Within r2SCAN+U, columbite-type NiV2O6 in Pbcn is found to have a modulus of rigidity (G) of 75 GPa and an E of 196 GPa.
Within r2SCAN, tetragonal AcFeNiGe₂ in I4̄m2, no. 119 is found to have a compression modulus of 89 GPa.
Within r2SCAN+rVV10, tetragonal LiAgFe₂Te₄ in I4̄, no. 82 is found to have a maximum local magnetic moment of 3.42 Bohr magnetons, a volume magnetization μ0M of 0.00 T and an energetic preference for ferromagnetism over the lowest-lying alternative ordering of -390 meV per magnetic atom.
YScSe3 in Cmcm (no spin) was studied in r2SCAN+rVV10, where its volumetric mass density equals 5.26 g/cc and its cohesion energy equals 5.41 eV atom⁻¹.
orthorhombic Sr₂LaCoO₅ in Pna2₁, no. 33 was studied in HSE06, where its maximum local magnetic moment equals 2.84 Bohr magnetons, its volume magnetization μ0M equals 0.00 T and its energetic preference for ferromagnetism over the lowest-lying alternative ordering equals -4 meV per magnetic atom.
Within r2SCAN, monoclinic Al₂GeO₅ in C2/c, no. 15 is found to have a compression modulus of 236 GPa.
Within r2SCAN, harmonic, trigonal bismuth niobate (BiNbO₄) in P3, no. 143 is found to have a minimum optical phonon frequency at q = 0 (r2SCAN, imaginary given as negative) of 85 cm^-1, an ω_max(Γ) (r2SCAN, no LO-TO splitting) of 852 cm^-1, a lowest r2SCAN phonon frequency at zone-boundary points q = G/2 (negative if imaginary) of -73 cm^-1, a softest unstable phonon frequency calculated with the r2SCAN functional (negative, or 0 if there is none) of -73 cm^-1 and a highest phonon frequency calculated with r2SCAN of 941 cm^-1. As measured, BiNbO4 (Pnna) has a highest zone-centre phonon of 894 cm⁻¹ (powder, Raman scattering at room temperature).
Sn2TeS2 in R-3m was studied in rev-vdW-DF2, where its ΔEf equals -0.28 eV atom⁻¹.
Zn2Ni2O3(O2) in R-3m was studied in r2SCAN+U, where its ΔEf equals -1.19 eV atom⁻¹.
Within r2SCAN+U, triclinic Fe₂HfO₅ in P1̄, no. 2 is found to have a ΔEf of -2.42 eV atom⁻¹.
Within r2SCAN+rVV10, Ti3AlP4 in Pm is found to have a ΔEf of -1.10 eV atom⁻¹.
Within PBEsol+DMFT at 600 K with a fixed double counting, tetragonal TmFePd₆ in P4/mmm, no. 123 (double counting: fixed, bands: pbesol, kelvin: 600) (remark: 4f levels left out) is found to have a spectral weight on magnetic ions normalised to the total at the poorer edge of the DMFT energy gap, assigned 0 if there is no gap or a broad band sets it of 0.00 %.
Within r2SCAN, BaAl2O3(TeO3) in Pm is found to have a cell volume per atom of 14.9 Å³/atom.
rhombohedral Y₂Co₅Cu₂ in R3̄m, no. 166 was studied in r2SCAN, where its net magnetic moment μ equals 0.71 μ_B/atom.
Within r2SCAN+rVV10, monoclinic Ti₃NbP₅ in C2/c, no. 15 is found to have a cell volume per atom of 16.9 Å³/atom.
cubic In₃As₅O₁₂ in I4̄3m, no. 217 was studied in r2SCAN+rVV10, where its net magnetic moment μ equals 0.00 μ_B/atom.
Ni2Sc2O5 in P-3 was studied in r2SCAN+U, where its maximum local magnetic moment equals 1.67 Bohr magnetons, its volume magnetization μ0M equals 0.00 T and its energetic preference for ferromagnetism over the lowest-lying alternative ordering equals -51 meV per magnetic atom.
Within r2SCAN, Y6Fe3Ni in P-6m2 is found to have a cell volume per atom of 25.5 Å³/atom.
Within r2SCAN+U, rhombohedral CrRh₃O₆ in R3, no. 146 is found to have a ΔEf of -1.31 eV atom⁻¹.
Within r2SCAN+rVV10, orthorhombic HfGeF₈ in Cccm, no. 66 is found to have a theoretical bandgap of 6.85 eV.
Within a learned potential, on a structure that the potential relaxed and DFT didn't, orthorhombic Li₂Ca₂S₃ in Cmmm, no. 65 is found to have a MLIP-relaxed volume (no DFT relaxation) of 24.08 Å³/atom, a formation energy from a machine-learning potential on its own relaxed structure without DFT relaxation of -1.852 eV atom⁻¹ and an energy relative to competing phases from a machine-learning potential, on a geometry optimized with the potential but not with DFT of 228 meV per atom.
orthorhombic Cu₂NiIn in Pmmn, no. 59 was studied in r2SCAN, where its cell volume per atom equals 13.3 Å³/atom.
Within HSE06, tetragonal HfVO₄ in I4₁/a, no. 88 is found to have a theoretical bandgap of 2.23 eV.
Within r2SCAN+rVV10, the (011) surface of monoclinic gallium(II) selenide (GaSe) in P2₁/c, no. 14 is found to have a surface energy of 0.45 J/m^2.